| compound | system | lab value | functional | volume per atom [A^3/atom] |
|---|---|---|---|---|
| NaCl-type sodium bromide | at 8 GPa | NaBr (Fm-3m) at ambient pressure: volume 26.65 Å³/atom (305 K, diffraction) | PBEsol | 20.8 |
| rhombohedral bismuth iron oxide | +0.75% biaxial strain in the (0001) plane | unstrained BiFeO3 (R3c): volume 12.40 Å³/atom (10 K, diffraction) | SevenNet-l3i5 (machine-learned potential) | 13.1 |